Computed values

formula  symmetry  system  method  remark  result  experimental value
cubic SrF2  Fm-3m  -  GW (G0W0 from PBE)  -  calculated band gap 10.0 eV  -
monoclinic Cd1 Ge1 H2 O4  Pm  -  revPBE  -  hole mass (harmonic mean over directions) 1.515 m_e  -
monoclinic lithium yttrium tantalum oxide (Li₄YTaO₆)  C2  -  HSE06@PBE  -  calculated smallest direct gap 5.884 eV  -
orthorhombic nickel monosilicide  Pmmn  -  LDA  doubtful: it includes the strain energy of another functional's geometry  energy relative to the P213 structure -48.10 meV/atom  -
rhombohedral As1 Ga2 In3 P4  R3m  -  GFN1-xTB (tight binding)  -  bulk modulus 68 GPa  -
ZnSnAs2  P-4m2  -  SevenNet-l3i5 (machine-learned potential)  -  volume 26 Å³ per atom  ZnSnAs2 (I-42d): volume = 25.04 Å³/atom (diffraction)
trigonal C1 N1 Ta1 Zr1  P3m1  -  LDA  -  calculated band gap 0.0 eV  -
tetragonal lead tin zinc selenide (Pb₃Sn₂ZnSe₆)  P4mm  -  PET-MAD-S 1.6 (machine-learned potential)  -  volume 28 Å³ per atom  -
monoclinic Ni-Cu compound Ni₂Cu₃  C2/m  -  LDA  doubtful: the average over energy may be far from the value at the Fermi level itself, and can even change the other way  density of states within about 0.2 eV of the Fermi level 0.744 states/eV per atom  -
WTi4C5  R-3m  -  PBE  -  energy of formation -0.8 eV per atom  -
α-dicobalt silicide  -  ferromagnetic (010) sheets with alternating magnetization  PBE  -  volume 11 Å³ per atom  Co2Si (Pnma): volume = 10.89 Å³/atom (diffraction)
orthorhombic tantalum rhenium silicide (TaReSi)  Ima2  (100)-plane biaxial strain: +0.5%  r2SCAN  doubtful: a label or description may not fit the structure that was computed  longest distance from Re to its first shell of neighbours 3.032 Å  -
tetragonal tantalum nitride  I4₁md  (001)-plane biaxial strain: +1%  r2SCAN  -  hole mass (harmonic mean over directions) 0.196 m_e; energy relative to the unstrained cell 5.562 meV/atom; mean in-plane stress, positive in tension 8.345 GPa  -
tetragonal potassium hafnium molybdenum sulfide (K₂HfMoS₆)  P4/mmm  at p = 6 GPa  r2SCAN  -  volume 22 Å³ per atom  -
Bi2 Ge1 Te4  -  2D slab  LDA  -  mean electron mass 0.10 electron masses  -
half-Heusler ScNiBi  -  -  PBEsol  -  shear modulus (Hill average) 59.80 GPa; Young's modulus (Hill average) 149.8 GPa; elastic constant C11 188.1 GPa; elastic constant C12 57.12 GPa; elastic constant C44 56.28 GPa  -
monoclinic hafnium zirconium oxide (Hf₄ZrO₁₀)  C2/m  -  WC  -  calculated smallest direct gap 3.595 eV  -
rhombohedral tin germanide (SnGe₃)  R3m  -  PBE  -  energy of formation 0.0 eV per atom  -
rhombohedral Ge1 Si5 Sn2  R3m  -  PET-OMat-S (machine-learned potential)  -  shear modulus (Hill average) 40.34 GPa; Young's modulus (Hill average) 100.1 GPa  -
cubic cesium silver bismuth fluoride (Cs₂AgBiF₆)  Fm3̄m  -  SCAN  -  mean electron mass 0.76 electron masses  -
tetragonal Ge1 Si1 Sn2  P4̄m2  (001)-plane biaxial strain: -1.5%  LDA  -  volume 27 Å³ per atom  -
Pb2TiHfO6  Pmm2  -3% biaxial strain in the (001) plane  optB88-vdW  -  calculated smallest direct gap 2.530 eV  -
monoclinic C1 N5 Zr6  C2/m  -  PBEsol  -  volume 12 Å³ per atom  -
tetragonal As1 Cu4 Sb1  P4mm  (001)-plane biaxial strain: +0.75%  PBE  -  lattice constant a 3.963 Å; lattice constant c 6.000 Å; density 7.945 g/cm³; mean distance to the nearest neighbour 2.546 Å; shortest distance from Cu to its first shell of neighbours 2.534 Å; longest distance from Cu to its first shell of neighbours 2.804 Å  -